Computed values

| crystal | symmetry | system | method | remark | result | measured |
|---|---|---|---|---|---|---|
| calcite-type gallium borate | No. 167 | - | PBE | - | crystallographic density Dx 4.775 g cm⁻³; nearest-neighbor distance averaged over all atoms 1.514 angstrom; cell parameter a 4.632 angstrom; lattice parameter c 14.43 angstrom; average nearest-neighbor distance at the 6-coordinate Ga site 2.024 angstrom | a = 4.566, c = 14.176 Å (single crystal, 100 K, single-crystal X-ray diffraction) |
| Sb2Te3 | Pnma | +3% biaxial strain in the (100) plane, other dimensions held | LDA | doubtful | computed VBM–CBM gap 0.4 eV | unstrained Sb2Te3 (R-3m): band gap 0.3 eV (300 K) |
| cubic Be₂Si | No. 225 | (001) plane strained biaxially by -0.5% | PW91 | - | average DOS within approximately ±0.2 eV of the Fermi level 0.134 states/eV per atom | - |
| monoclinic NbTi₃Hf₂N₆ | No. 12 | - | r2SCAN | - | cell parameter a 16.06 angstrom; length of lattice vector b 3.100 angstrom; lattice parameter c 5.350 angstrom; crystallographic density Dx 8.954 g cm⁻³; nearest-neighbor distance averaged over all atoms 2.168 angstrom; conventional unit cell angle β 109.3 degrees | - |
| trigonal Al₃In₃B₂N₈ | No. 156 | - | PBE | - | volume per atom 11 Å³ per atom | - |
| tetragonal InCa₂PO₂ | No. 139 | - | MACE-MPA-0 (machine-learned potential) | without LO-TO splitting | highest phonon wavenumber at q = 0 (without LO–TO splitting) 419 cm^-1 | - |
| monoclinic CuAuZr₂Hf₂ | No. 12 | (010) plane strained biaxially by -3% | PBEsol | - | volume per atom 19 Å³ per atom | - |
| Sr4ZrTi3O12 | Pmmm | - | r2SCAN | - | volume per atom 13 Å³ per atom | - |
| tetragonal FeHgF₄ | No. 140 | - | r2SCAN | - | maximum local spin moment 3.780 μB | - |
| VWO5 | Amm2 | - | SevenNet-0 (machine-learned potential) | - | volume per atom 13 Å³ per atom | - |
| rock-salt germanium selenide | - | - | PBEsol | - | crystallographic density Dx 5.877 g cm⁻³; nearest-neighbor distance averaged over all atoms 2.777 angstrom; cell parameter a 5.554 angstrom; shortest interatomic distance involving Ge 2.777 angstrom | a = 5.73 Å (high-temperature cubic B1); GeSe (Pnma): density 5.6 g/cm³ |
| half-Heusler titanium cobalt antimonide | - | under uniaxial strain of +2.4% in the [110] direction, other dimensions fixed | GW (G0W0@PBE) | - | computed lowest direct bandgap 1.945 eV | - |
| CsRbCa2I6 | P4/mmm | - | PBEsol | - | elastic stiffness coefficient c33 38.36 GPa; elastic stiffness coefficient c44 5.33 GPa | - |
| tetragonal SnHfGe₂O₈ | No. 119 | - | MACE-MPA-0 (machine-learned potential) | without LO-TO splitting | highest phonon wavenumber at q = 0 (without LO–TO splitting) 864 cm^-1 | - |
| B20 MnSi | P213 | - | PBEsol | - | volume per atom 11 Å³ per atom | volume 11.84 Å³/atom (diffraction) |
| 3C-SiC | F-43m | - | HSE06 | - | computed lowest direct bandgap 5.682 eV | smallest direct gap 6.0 eV (cubic, 300 K) |
| rock-salt ZrN | Fm-3m | - | r2SCAN | - | average DOS within approximately ±0.2 eV of the Fermi level 0.309 states/eV per atom; avg. Fermi velocity vF 10.84 10⁵ m/s | - |
| orthorhombic Mo₂WSi₆ | No. 21 | (010) plane strained biaxially by +3% | rSCAN | - | volume per atom 14 Å³ per atom | - |
| tetragonal NbMoN₂ | No. 123 | - | RPBE | without LO-TO splitting | highest phonon wavenumber at q = 0 (without LO–TO splitting) 419 cm^-1 | - |
| TaMoS4 | - | sheet | r2SCAN | - | electron work function 6.1 eV | - |
| trigonal TiSiC₂ | No. 156 | - | PBEsol | doubtful | electron effective mass 1.05 m_e | - |
| rhombohedral ordered Hg₀.₅Zn₀.₅Se | No. 160 | (0001) plane strained biaxially by +1% | PET-OMat-S (machine-learned potential) | without LO-TO splitting | highest phonon wavenumber at q = 0 (without LO–TO splitting) 194 cm^-1 | - |
| face-centered cubic titanium | - | - | PET-OMat-S (machine-learned potential) | - | speed of sound (longitudinal, polycrystalline) 5.307 km s⁻¹; transverse elastic wave velocity in the polycrystal 2.707 km s⁻¹; θD from elastic constants 349.6 K | Ti (P63/mmc): transverse speed of sound 3.12 km/s (at room temperature); Ti (phase not stated): longitudinal speed of sound 6070 m/s (polycrystal, 293 K, isotropic, unbounded solid); Ti (α, P63/mmc): Debye temperature 420 K (calorimetric) |
| monoclinic GaInO₃ | - | (001) plane strained biaxially by +1.6% | PBEsol | - | cell parameter a 13.21 angstrom; length of lattice vector b 3.284 angstrom; lattice parameter c 5.963 angstrom; crystallographic density Dx 6.107 g cm⁻³; nearest-neighbor distance averaged over all atoms 1.910 angstrom; minimum distance from O to its nearest neighbors 1.832 angstrom | - |